| Compound | Symmetry | System | Method | Remark | Result | experimental value |
|---|---|---|---|---|---|---|
| tetragonal lead monoxide | #129 | - | r2SCAN0 | - | theoretical band gap 3.25 eV | band gap = 1.8 eV (tetragonal alpha-PbO (litharge), single crystal, reflectivity) |
| rutile FeF2 | P42/mnm | - | optB86b-vdW | in its own antiferromagnetic order | net moment 0.00 μB/atom | FeF2 (amorphous): saturation moment per atom = 1.3 μB (film, approximate; saturated at high field, below 21 K, magnetization) |
| Sm4GaSbS9 | Aea2 | - | rev-vdW-DF2 | - | volume 22.6 Å³/atom | volume = 22.52 Å³/atom (293 K, diffraction) |
| corundum-type titanium sesquioxide | #167 | - | r2SCANh | - | bulk modulus 203 GPa | bulk modulus = 206 GPa (powder, synchrotron X-ray diffraction in a diamond anvil cell) |
| trirutile zinc tantalate | - | - | RPBE | - | energy of formation -2.36 eV/atom | - |
| stephanite (Ag5SbS4) | - | on the r2SCAN structure | an optimally tuned hybrid with spin-orbit coupling | - | theoretical band gap 1.60 eV | band gap = 1.62 eV (stephanite, powder, diffuse reflectance spectroscopy) |
| demicheleite-(I) (BiSI) | Pnma | - | PBE | it relaxed far from the starting structure | theoretical least direct gap 1.90 eV | smallest direct gap = 1.63 eV (room-temperature photoluminescence peak) |
| half-Heusler TiCoSn | - | - | PET-OMat (a learned potential that was trained on PBE), at its own relaxed structure and not DFT's | - | energy of formation -0.34 eV/atom | - |